Calculated properties

InTe in Fm-3m, -1% uniaxial strain along [110]
functional: HSE03
D(E) averaged from about 0.2 eV below to about 0.2 eV above E_F: 0.454 states/eV per atom
mean Fermi velocity ⟨v_F⟩: 10.09 10⁵ m/s

Cd3MgS2Te2 in Pmm2, +0.8% biaxial strain in the (100) plane
functional: HSE
calculated bandgap: 1.71 eV

Li2HgSiS3Se in Cm, monoclinic, Cm atomic arrangement with 67% mixed pairs
functional: SCAN0
calculated bandgap: 3.47 eV

HfZr2Co9 in R-3m, rhombohedral, under biaxial strain of +2% in the (0001) plane
functional: r²SCAN
calculated bandgap: 0.00 eV

HfMnPd6 in P4/mmm, tetragonal
functional: PET-OMat-S (machine-learned potential)
remark: without LO-TO splitting
maximum zone-center phonon frequency (no LO-TO splitting): 195 cm^-1

Ta2Si in I4/mcm, tetragonal, uniaxial strain ε = -1.6% along [100]
functional: HISS
D(E) averaged from about 0.2 eV below to about 0.2 eV above E_F: 0.341 states/eV per atom
E(ε) − E(0): 3.593 meV atom⁻¹
uniaxial stress (tension positive): -4.386 GPa

YNiGe2 in Cmcm
functional: GGA-PBEsol
volume per atom: 17.3 Å^3/atom

BaSrHf2O6 in P4/mmm
functional: MS2
CBM effective mass: 0.47 m_0

CoPt7Si2 in I4/mmm, tetragonal
functional: LAK
remark: doubtful: it includes the strain energy of another functional's geometry
formation enthalpy: -0.53 eV per atom

Ba2AuNiSb2 in P-6m2, hexagonal
functional: MACE-MPA-0 (machine-learned potential)
lowest optical phonon frequency at Γ (imaginary shown as negative): 34.90 cm^-1

Pb2YNbO6 in C2/m, monoclinic
functional: MACE-MPA-0 (machine-learned potential)
volume per atom: 14.9 Å^3/atom

Co5Pd3 in R3m, rhombohedral, pressure: 10 GPa
functional: r²SCAN+rVV10
D(E) averaged from about 0.2 eV below to about 0.2 eV above E_F: 0.800 states/eV per atom
spin polarization ratio near the Fermi energy: -64.06 %
highest spin magnetic moment among all atomic sites: 2.123 μB

MgCu2TiTe4 in I-42m, tetragonal
functional: WC
formation enthalpy: -0.24 eV per atom

ordered In0.5Ga0.5As in Pmm2, orthorhombic
functional: r²SCAN
D(E) averaged from about 0.2 eV below to about 0.2 eV above E_F: 0.360 states/eV per atom

ordered W0.5Mo0.5S1.5Se0.5, 2D sheet, +2% in-plane uniaxial strain perpendicular to the shortest lattice vector, other dimensions fixed
functional: r²SCAN
remark: without LO-TO splitting
maximum zone-center phonon frequency (no LO-TO splitting): 438 cm^-1

Mg2PN3 in Cmc21, orthorhombic, under biaxial strain of -2.4% in the (100) plane
functional: HSE
maximum distance from N to its first-shell neighbors: 1.665 Å
(100) out-of-plane strain: 1.786 %

CoNiCu in I4mm, tetragonal
functional: PBEsol+SOC
remark: doubtful: it includes the strain energy of another functional's geometry
energy relative to the P4/nmm phase: 54.51 meV atom⁻¹

D019 MoCo3
functional: r²SCAN
D(E) averaged from about 0.2 eV below to about 0.2 eV above E_F: 0.634 states/eV per atom
spin polarization ratio near the Fermi energy: 20.33 %
highest spin magnetic moment among all atomic sites: 0.806 μB

C6H6S6 in P21/c, monoclinic, uniaxial strain ε = +1.6% along [010]
functional: r²SCAN+D4
volume per atom: 13.5 Å^3/atom
measured: unstrained C6H6S6 (P21/c): volume = 13.81 Å³/atom (293 K, diffraction)

LuCoGaO4 in Cm, monoclinic, pressure: 6 GPa
functional: r²SCAN
calculated bandgap: 1.26 eV

PbCuAsS4 in I-4, tetragonal, I-4 atomic arrangement with 33% mixed pairs
functional: r²SCAN
calculated bandgap: 0.00 eV

Ta2Au in C2/m, monoclinic
functional: GGA-PBEsol
volume per atom: 17.4 Å^3/atom

Lu2ScInN in P4/mmm, tetragonal
functional: r²SCAN
formation enthalpy: -1.20 eV per atom

SrWF6 in Fm-3m, started as Fm-3m
functional: BEEF-vdW
energy relative to the P312 phase: -4.81 meV atom⁻¹